Calculated properties

Y2Ti3MnAl4C2 (space group #69) by r2SCAN (remark: not the ground state; without LO-TO splitting) => highest zone-center phonon 621 cm-1
VTi2SiC4 (space group #156), -1% [11-20] uniaxial strain by r2SCAN (remark: without LO-TO splitting) => highest zone-center phonon 791 cm-1
Al3AsSb2 (space group I-4m2), +1.5% uniaxial strain along [001] by r2SCAN (remark: without LO-TO splitting) => highest zone-center phonon 357 cm-1
wurtzite CdTe, ε = +1% along [0001], all other strain components zero by r2SCAN (remark: without LO-TO splitting) => highest zone-center phonon 138 cm-1 [experimental value: unstrained CdTe (F-43m): highest zone-centre phonon 141 cm⁻¹ (Raman scattering)]
CsCl-type PdIn, +1% (111) biaxial strain by PBEsol (remark: without LO-TO splitting) => highest zone-center phonon 154 cm-1
Sr2HfO3F2 (space group P4/nmm) by SevenNet-l3i5 (machine-learned potential) (remark: without LO-TO splitting) => highest zone-center phonon 719 cm-1
Zn2SnGeP4 (space group #82), applied [100]–[001] shear of +2.4% by PBEsol (remark: without LO-TO splitting) => highest zone-center phonon 368 cm-1
PdAlTe4 (space group #12), under biaxial strain of -2.4% in the (001) plane, other dimensions fixed by PBEsol (remark: without LO-TO splitting) => highest zone-center phonon 301 cm-1
PbBrI (space group #166), at 2 gigapascals by r2SCAN+D3(BJ) (remark: without LO-TO splitting) => highest zone-center phonon 148 cm-1
WAl2 (space group Cmcm) by PBEsol (remark: without LO-TO splitting) => highest zone-center phonon 422 cm-1
PtPd2 (space group Cmcm), -3% uniaxial strain along [001] by r2SCAN (remark: without LO-TO splitting) => highest zone-center phonon 217 cm-1
L21 ScCo2Sn, at 20 gigapascals by r2SCAN (remark: without LO-TO splitting) => highest zone-center phonon 314 cm-1
BaPb2I6 (space group #166) by rVV10 (remark: without LO-TO splitting) => highest zone-center phonon 132 cm-1
MgCdZn2S4 (space group #111), under biaxial strain of +2% in the (001) plane, other dimensions fixed by HSE06 (remark: without LO-TO splitting) => highest zone-center phonon 325 cm-1
Sr4BaS5 (space group #139), lattice parameters set to Sr4PbS5 values by r2SCAN (remark: without LO-TO splitting) => highest zone-center phonon 278 cm-1
Ba2GeO4 (space group #139) by PBEsol (remark: without LO-TO splitting) => highest zone-center phonon 520 cm-1